First-principles data

Q: What does optB88-vdW give for HgCd4S5 [I-4]?
A: The ΔEf is -0.79 eV atom⁻¹.

Task: estimate the PBEsol result for CsAuHgSe2 [Cmme] (remark: without LO-TO splitting).
Answer: highest optical phonon frequency at Γ 235 cm-1

Task: estimate the PBEsol result for CaPdPO6 [P312] (-3.6% biaxial strain in the (0001) plane, other dimensions held) (remark: doubtful: the average over energy may be far from the value at the Fermi level itself, and can even change the other way).
Answer: density of states within about 0.2 eV of the Fermi energy 0.670 states/eV per atom

Q: What does PBEsol give for CaMg5GaSn [C2/c]?
A: The V/N is 24.0 Å³ per atom.

Q: What does r2SCAN give for Ag4SO5 [I4/m, no. 87]?
A: The V/N is 11.8 Å³ per atom.

Q: What does PBEsol give for the magnesium copper gallium selenide Mg2CuGaSe4 [Fmm2, no. 42]?
A: The V/N is 23.7 Å³ per atom.

Q: What does HSE06 give for the potassium indium bromide K3In2Br5 [I4/mmm, no. 139] (ε_biax = -3.6% in the (100) plane)?
A: The calculated Eg is 2.01 eV.

Q: What does BLYP give for Ni3AgSn2Bi [Cm] (remark: doubtful: it includes the strain energy of another functional's geometry)?
A: The ΔEf is 0.21 eV atom⁻¹.

Task: estimate the SevenNet-l3i5 (machine-learned potential) result for MgSc2Zr [P4/mmm] (remark: doubtful: it relaxed to a cell whose proportions differ from the given one's by over 8%; without LO-TO splitting).
Answer: highest optical phonon frequency at Γ 161 cm-1

Q: What does r2SCAN give for LaCuAuSn2 intermetallic [I-4m2, no. 119]?
A: The ΔEf is -0.54 eV atom⁻¹.

Q: What does PBEsol give for the titanium palladium silicide TiPdSi2 [Pmmm, no. 47]?
A: The density of states within about 0.2 eV of the Fermi energy is 0.469 states/eV per atom, the average vF is 4.382 10⁵ m/s, the isotropic shear modulus μ (Hill approximation) is 24.24 GPa, the VRH Young's modulus is 69.35 GPa, the isotropic Poisson ratio (VRH) is 0.430 and the polycrystalline longitudinal sound velocity is 5.600 km/s.

Task: estimate the PBEsol result for the strontium tantalum oxide Sr3Ta2O8 [R-3m, no. 166] (+2% strain along the [1-100] axis, no transverse cell relaxation).
Answer: electron band mass 0.42 m₀

Q: What does HSE06 give for Zn2SbTi3O8 [R-3m] (+1% biaxial strain in the (10-10) plane)?
A: The V/N is 11.5 Å³ per atom.

Task: estimate the PBEsol result for BaLuCuS2Te [Cmcm, no. 63].
Answer: V/N 25.6 Å³ per atom

Task: estimate the r2SCAN result for TiVRh intermetallic [P2/c, no. 13] (ε_biax = +3% in the (001) plane).
Answer: a-axis lattice constant 6.233 Å, cell parameter along the b axis 6.384 Å, cell length c 9.461 Å, ρ_calc 7.546 g/cm^3, avg. NN distance rNN 2.557 Å and shortest center-to-vertex distance in the V coordination polyhedron 2.527 Å

Q: What does MS1 give for NaMoTl2F6 [Fm-3m]?
A: The magnetic moment per atom is 0.30 μ_B/atom.

Q: What does PBEsol give for La2MnZnAs2O2 [P-4m2, no. 115]?
A: The electron band mass is 0.67 m₀.

Q: What does LDA give for the beryllium cadmium mercury selenide BeCdHgSe3 [P3m1, no. 156] (keeping the BeCdHgS3 lattice)?
A: The calculated Eg is 0.51 eV.

Task: estimate the PBE result for Mg2ErMn6Ni3 intermetallic [P-1, no. 2].
Answer: V/N 14.5 Å³ per atom

Task: estimate the PET-OMat-S (machine-learned potential) result for NbNi5 intermetallic [C2/m, no. 12].
Answer: lowest optical phonon frequency at Γ (imaginary shown as negative) 152.2 cm-1

Q: What does vdW-DF2 give for ordered In0.375Ga0.625Sb0.625As0.375 [Pmm2, no. 25] (ε_biax = +1.5% in the (100) plane)?
A: The V/N is 33.6 Å³ per atom.

Q: What does HSEsol give for Ti3Br2Cl4 [P3m1, no. 156]?
A: The calculated Eg^dir is 0.937 eV.

When CdGeP2 (I-42d) is measured, the band gap is 1.7 eV (single crystal, absorption edge and electroreflectance).
Q: What does HSE06 give for CdGeP2 [Amm2, no. 38]?
A: The calculated Eg is 0.00 eV.

Task: estimate the PBEsol result for DyAuPd4 intermetallic [F-43m, no. 216].
Answer: spin polarisation near the Fermi level -67.57 % and highest spin moment of any atom 4.835 Bohr magnetons

Q: What does WC give for the potassium palladium mercury chloride K2PdHg2Cl8 [C2/m, no. 12] (remark: doubtful: it relaxed to a cell whose proportions differ from the given one's by over 8%)?
A: The directional harmonic mean hole mass ⟨1/mh*⟩⁻¹ is 1.908 m₀.

Q: What does LDA give for the silver manganese tin sulfide Ag2MnSnS4 [I-4, no. 82] (remark: doubtful: it includes the strain energy of another functional's geometry)?
A: The ΔEf is -0.31 eV atom⁻¹.

Q: What does PBEsol give for the manganese germanide Mn2Ge [P6_3/mmc, no. 194] (-3% uniaxial deformation along [0001])?
A: The a-axis lattice constant is 4.125 Å, the cell length c is 4.837 Å, the ρ_calc is 8.505 g/cm^3, the avg. NN distance rNN is 2.394 Å, the shortest center-to-vertex distance in the Ge coordination polyhedron is 2.381 Å and the maximum first-shell bond length around germanium is 2.671 Å.

Q: What does SevenNet-l3i5 (machine-learned potential) give for CdMnSSe [Pmm2, no. 25]?
A: The ΔEf is -0.55 eV atom⁻¹.

Q: What does LDA give for MgPb3Se2Te2 [R3m, no. 160]?
A: The electron band mass is 0.20 m₀.

Task: estimate the r2SCAN result for ordered In0.5Ga0.5P [P3m1, no. 156] (ε_biax = +0.75% in the (0001) plane).
Answer: a-axis lattice constant 4.031 Å, cell length c 6.600 Å, ρ_calc 4.408 g/cm^3, avg. NN distance rNN 2.420 Å, shortest center-to-vertex distance in the In coordination polyhedron 2.510 Å and maximum first-shell bond length around indium 2.559 Å

Q: What does mBJ give for the lead gallium tantalum oxide Pb4GaTaO8 [Cmmm, no. 65]?
A: The electron band mass is 0.43 m₀.

Task: estimate the r2SCAN-L result for Ti5Ir7 intermetallic [P-3m1, no. 164].
Answer: density of states within about 0.4 eV of the Fermi energy 1.172 states/eV per atom